DFT results

Compound & Space group & Case & Theory & Remark & Result & experiment \\
\hline
Pd$_2$Nb & #71 & uniaxial [100] strain of +1% & CHGNet 0.3.0 (machine-learned potential) & - & strain energy per atom 0.448 meV per atom; σ (uniaxial, tension positive) 0.776 GPa & - \\
AlCo$_2$Fe & #123 & with the lattice vectors of FeCo$_2$Sn & rMS-RPBEl & - & DOS within ~0.2 eV of E$_F$ 0.419 states/eV per atom; average Fermi velocity 3.439 10⁵ m/s; spin polarisation of the electronic states near the Fermi level -1.48 %; maximum atom-resolved spin moment 2.894 Bohr magnetons & CoFe0.5Al0.5 (Pm-3m): ordered moment 2.68 μB (film, 10 nm, for Fe, 300 K, XMCD sum rules) \\
H$_2$CdF$_4$ & #12 & with the lattice vectors of H$_2$HgF$_4$ & r²SCAN-L & - & theoretical lowest direct band-gap energy E$_{dir}$ 4.436 eV & - \\
Sn$_2$Ni$_2$Pd$_7$Sb & #164 & 4 GPa & PET-MAD-S 1.6 (machine-learned potential) & - & atomic volume 15.1 A^3/atom & - \\
SnFe$_3$Ge & #166 & moments aligned in the same direction & AM05 & - & atomic volume 14.4 A^3/atom & - \\
TiAgLaO$_4$ & #129 & 9 GPa & r2SCAN meta-GGA & - & unit-cell edge length a 3.666 angstrom; unit cell dimension c 13.09 angstrom; mass density 6.772 g/cm^3; avg. NN distance r$_{NN}$ 2.042 angstrom & TiAgLaO4 (P4/nmm) at ambient pressure: a = 3.747, c = 13.275 Å (diffraction) \\
C$_4$H$_7$BrINTe$_2$ & #9 & - & DD-r²SCANH & - & theoretical bandgap energy 3.70 eV & - \\
BaSrHfS4 & Cmmm & - & r2SCAN meta-GGA & doubtful & effective mass of electrons 0.27 m₀ & - \\
TaNi7 & Fm-3m & - & DFT (PBEsol) & - & formation energy from the elements -0.13 eV/atom & - \\
Sc2PtAl4Sn2 & I4/mmm & - & r2SCAN meta-GGA & - & atomic volume 19.7 A^3/atom & - \\
KAgC2 & P42/mmc & - & DFT-LDA & doubtful: it relaxed to a cell whose proportions differ from the given one's by over 8% & effective mass of electrons 0.29 m₀ & - \\
ordered Sb$_2$S$_{0.5}$Se$_{1.5}$Te & #160 & - & rev-vdW-DF2 & - & formation energy from the elements -0.22 eV/atom & - \\